Simulation summary

We ran r²SCAN+rVV10 on NbNi3Se5 [C2/m] and found that its highest magnetic moment on any atom is 1.03 Bohr magnetons, its volume magnetization μ_0M is 0.02 T and its magnitude of the spin polarisation of the Fermi-level density of states is 29 %.
In experiments on Mn2As (P4/nmm), the ordered moment is 3.5 μB (for Mn, neutron powder diffraction). When Mn2As [P4/nmm, #129] is calculated with DFT-r2SCAN (remark: the magnetic order is undecided), the highest magnetic moment on any atom is 3.99 Bohr magnetons, the volume magnetization μ_0M is 0.00 T, the magnitude of the spin polarisation of the Fermi-level density of states is 0.00 % and the E(lowest non-FM order) − E(FM) is -121 meV per magnetic atom.
We ran DFT-r2SCAN on MnCo2Ga4 [P4/mmm] and found that its highest magnetic moment on any atom is 3.14 Bohr magnetons, its volume magnetization μ_0M is 0.18 T, its magnitude of the spin polarisation of the Fermi-level density of states is 15 % and its E(lowest non-FM order) − E(FM) is 35.8 meV per magnetic atom.
We ran DFT-r2SCAN on Mn3TiN3 [P4/nmm, #129] and found that its highest magnetic moment on any atom is 3.42 Bohr magnetons, its volume magnetization μ_0M is 0.00 T, its magnitude of the spin polarisation of the Fermi-level density of states is 0.00 % and its E(lowest non-FM order) − E(FM) is -222 meV per magnetic atom.